With optB86b-vdW, we obtain for A15 Cr3Ga a lattice constant a of 4.560 Å. In experiments on it, a = 4.645 Å (Cr3Si type).
Calculations on rhombohedral lanthanum aluminium oxide (R-3c) with PBE+D3 yield a lattice constant a of 5.373 Å and a lattice constant c of 13.100 Å. Experiment gives it a = 3.793 Å (perovskite, pseudocubic lattice parameter).
With MS2, we obtain for aluminium oxide hydroxide (AlO(OH)) (Pmn21) a lattice constant a of 2.830 Å, a lattice constant b of 4.259 Å and a lattice constant c of 4.724 Å. When AlO(OH) (Pmn21) is measured, a = 2.83 Å (single crystal, 295 K, single-crystal X-ray diffraction, on the paper's own axes).
Calculations on BaGa2Si2O8 (C2/c) with revPBE yield a lattice constant a of 13.761 Å, a lattice constant b of 13.504 Å, a lattice constant c of 8.905 Å and a cell angle β of 100.69 degrees.